First-principles data

With PBE, we obtain for L11 CoPt a DOS near E_F (about ±0.2 eV) of 1.001 states/eV per atom, a mean Fermi velocity ⟨v_F⟩ of 4.071 10⁵ m/s, a DOS spin polarization near E_F of -63.89 % and a largest single-site spin moment (m_max) of 1.893 μB. Measurements on CoPt (P4/mmm) find an ordered moment of 1.7 μB (powder, for Co, neutron diffraction).